DFT results

Cs2CdGeS4 (I-4, no. 82) / HSE06 hybrid DFT / volume: 31 Å³ per atom
Cs2TeBr6 (I4/mmm, no. 139) / HSE06 hybrid DFT / volume: 39 Å³ per atom [observed: Cs2TeBr6 (Fm-3m): volume 35.71 Å³/atom (diffraction)]
Mg5HgS2Se2Te2 (P1) / vdW-DF3-opt1 / volume: 27 Å³ per atom
Ge2Se (Cmcm), at 2 GPa / DFT-LDA / volume: 22 Å³ per atom
TiAgAl6 (P4/mmm, no. 123) / HISS / volume: 16 Å³ per atom
CaScAu2Ga2 (P-3m1, no. 164) / DFT-LDA / volume: 19 Å³ per atom
V3WAl2C2 (P3m1, no. 156) / r2SCAN meta-GGA / volume: 12 Å³ per atom
KB3S5 (P1, no. 1), uniaxial strain ε = -2.4% along [010] / BEEF-vdW / volume: 21 Å³ per atom
KAgRbIrH6 (F-43m) / r2SCAN+SOC / volume: 14 Å³ per atom
ZrNb2 (Fmmm, no. 69) / DFT (PBEsol) (remark: doubtful: it relaxed to a cell whose proportions differ from the given one's by over 8%) / volume: 19 Å³ per atom
MoN2 (P6422, no. 181) / r2SCAN meta-GGA / volume: 21 Å³ per atom
IrRhP2S2 (P21, no. 4) / r2SCAN-L / volume: 15 Å³ per atom
chalcopyrite CuBSe2, uniaxial strain ε = -1.5% along [001] / DFT (PBEsol) / volume: 17 Å³ per atom
MnCo3Ga4 (P4/mmm, no. 123), uniaxial strain ε = +1% along [001] / HSE06 hybrid DFT / volume: 13 Å³ per atom
LaAu4 (I4/mmm, no. 139) / vdW-DF-C09 / volume: 21 Å³ per atom
Mn2Fe7 (P-31m, no. 162) / DFT (PBEsol) (remark: not the ground state; doubtful: the cells may be in different spin or electronic states, so their differences needn't come from the stated change) / volume: 10 Å³ per atom